Computed values

| crystal | symmetry | case | theory | compression modulus [GPa] | experiment |
|---|---|---|---|---|---|
| AgSb2Te4 | #166 | - | r2SCAN+rVV10 | 38 | - |
| RhSn3Sr3 | #12 | - | r2SCAN | 44 | - |
| InRh2Te | #14 | - | r2SCAN+rVV10 | 131 | - |
| O3Sr | #41 | - | r2SCAN | 65 | - |
| Ca6MnN5 | P63/mcm | - | r2SCAN | 84 | - |
| RbLiCdTe2 | I-4m2 | - | r2SCAN+rVV10 | 22 | - |
| ZnAl2GeN4 | I-42m | - | r2SCAN | 200 | - |
| LaMn4Si2 | Cmmm | no spin | r2SCAN | 149 | - |
| Na2TlBi | Pmmn | - | r2SCAN+rVV10 | 26 | - |
| Ni2O6SbSc | #146 | - | r2SCAN | 192 | - |
| Ba3F2N2Ra | #8 | - | r2SCAN | 50 | - |
| Cs4S4Si | #137 | - | r2SCAN | 18 | - |
| antifluorite sodium selenide | - | - | r2SCAN+rVV10 | 27 | - |
| X2-LSO | #15 | - | r2SCAN | 110 | bulk modulus = 113 GPa (polycrystal, 295 K, impulse excitation) |
| Ge2TeS | P21/m | - | r2SCAN+rVV10 | 28 | - |
| AlPRb | #12 | - | r2SCAN | 32 | - |
| Cu3Au-type Cu3Pt | - | - | r2SCAN | 190 | - |
| CCl2N2Sr2 | #12 | - | r2SCAN | 46 | - |
| Cd3Se2Te | #9 | - | r2SCAN+rVV10 | 50 | - |
| CuInGeSe4 | I-4 | - | r2SCAN+rVV10 | 40 | - |
| MgTe3Zn2 | #9 | - | r2SCAN+rVV10 | 47 | - |
| InNb3O9 | #4 | - | r2SCAN | 92 | - |
| Ga2GeTe | I-42d | - | r2SCAN+rVV10 | 56 | - |
| FeLiMnO4 | #74 | - | r2SCAN+U | 133 | - |